Compound	Symmetry	Case	Theory	Remark	Calculated Eg [eV]	expt.
Mo2WTaC4	Pmm2, orthorhombic	-	DFT (r2SCAN)	-	0.00	-
MgCdSe2	R3m	-3.6% uniaxial strain along [0001]	mTASK	-	3.13	-
Sn2HfSiO6	R3	-2% biaxial strain in the (0001) plane	sX-LDA	-	2.11	-
GaLaSe2	P2_1, monoclinic	-	hybrid DFT (HSE06)	-	1.06	-
GaBrCl2	P1, triclinic	on the lattice of InBrCl2	HSE06+D3	-	3.85	-
ordered Mg0.25Hg0.375Zn0.375Te	P3m1, trigonal	-	hybrid DFT (HSE06)	-	0.91	-
SrCO3	Imm2, orthorhombic	on the lattice of BaCO3	hybrid DFT (HSE06)	-	5.57	-
Bi2BaS4	R-3m, rhombohedral	-	hybrid DFT (HSE06)	-	1.67	-
Sb2SO6	C2/c, monoclinic	-	RS-DDH	-	5.15	-
SbNbO4	Cmc2_1, orthorhombic	-	hybrid DFT (HSE06)	-	3.32	SbNbO4 (Pna21): band gap 3.1 eV (powder)
ZnS	P3m1, trigonal	-	hybrid DFT (HSE06)	-	3.42	ZnS (F-43m): band gap 3.7 eV (295 K, optical transmission)
SnHgPb2Te4	P4mm, tetragonal	-	hybrid DFT (HSE06)	-	0.00	-
AuK2F	R-3m, rhombohedral	-	r2SCAN-L	-	1.72	-
CdNbBr4	C2/m, monoclinic	on the lattice of NbCdI4	r2SCAN+D3(BJ)	-	0.00	-
NiAs-type AlAs	P63/mmc	+1.2% biaxial strain in the (0001) plane	hybrid DFT (HSE06)	-	0.00	unstrained AlAs (F-43m): band gap 2.16 eV
BaSr3S4	Cmmm	-	CAM-B3LYP	-	6.21	-
Al3Ba2Si	P-6m2, hexagonal	on the lattice of Ba2Ga3Si	HISS+SOC	-	0.00	-
Y2PtN2	I4/mmm	-	hybrid DFT (HSE06)	doubtful	0.29	-
Al3Zn2Nb	P4/mmm, tetragonal	-	hybrid DFT (HSE06)	-	0.00	-
AlScYAg	F-43m, cubic	on the lattice of MgYScAl	DFT-PBEsol	-	0.00	-
WMoSe3Te	P3m1	-	vdW-DF3-opt2	-	0.51	-
Cu4AgLi5	Cmmm, orthorhombic	-	hybrid DFT (HSE06)	-	0.00	-
Cu3Te2	P-3m1, trigonal	on the lattice of Ag3Te2	hybrid DFT (HSE06)	-	0.00	-
AlB3N4	P-4m2, tetragonal	at 12 GPa	DFT (r2SCAN)	-	3.91	-
MoSi2-type PdTi2	I4/mmm, tetragonal	-1.5% uniaxial strain along [100]	DFT-PBEsol	-	0.00	-
beta-MoSi2	P6222	+2.4% biaxial strain in the (10-10) plane, other dimensions held	WC	doubtful: the gap is so narrow that the bands may be crossed or inverted	0.07	-
HgNa2Se2	I4/mmm, tetragonal	-	DFT (LDA)	-	0.90	-
Ca2BiSbO6	R3	-	GW (G0W0@PBEsol)	-	3.81	-
zircon VLuO4	-	-1.2% uniaxial strain along [001]	vdW-DF-cx	-	2.96	unstrained VLuO4 (I41/amd): band gap 3.8 eV (single crystal)
MgCu2SiSe2Te2	Fmm2, orthorhombic	-	hybrid DFT (HSE06)	-	1.51	-
Bi2In2PdAg	F222, orthorhombic	-	MS0	-	0.00	-
AsSeCl	P3m1, trigonal	-	DFT (LDA)	-	0.95	-